TaNbAsP (Imm2) / PBEsol (remark: doubtful: it includes the strain energy of another functional's geometry) / formation enthalpy -0.85 eV atom⁻¹
beta-gallium mononitride / PBEsol / V/N 11.4 Å³/atom [measured: GaN (P63mc): volume 11.52 Å³/atom (diffraction)]
Ge2Si5 (Cm) / PBE / cell parameter a 6.790 Å / unit-cell parameter b 3.920 Å / lattice parameter c 22.51 Å
NiCu<sub>5</sub> (010) (C2/m), 7.5 Å thick film / PBEsol / DOS near E<sub>F</sub> (about ±0.2 eV) 0.464 states/eV per atom
Zn2Al5 (C2/m), neutral Zn interstitial, 35-atom cell, Zn-rich / MACE-MPA-0 (machine-learned potential) / formation energy 1.41 eV
CuAu-type NaBi / PET-OMat-S (machine-learned potential) / formation enthalpy -0.29 eV atom⁻¹ [measured: formation enthalpy -15.6 kcal/mol, or -0.338 eV/atom (298 K)]
Sn3S2Se4 (R3), sheet, 1 layer / PBE+D3(BJ) (remark: doubtful) / electron affinity (EA) 5.27 eV
orthorhombic calcium dichloride (010) (Pnnm), 16.0 Å thick film / r²SCAN / γ<sub>surf</sub> 0.32 J/m2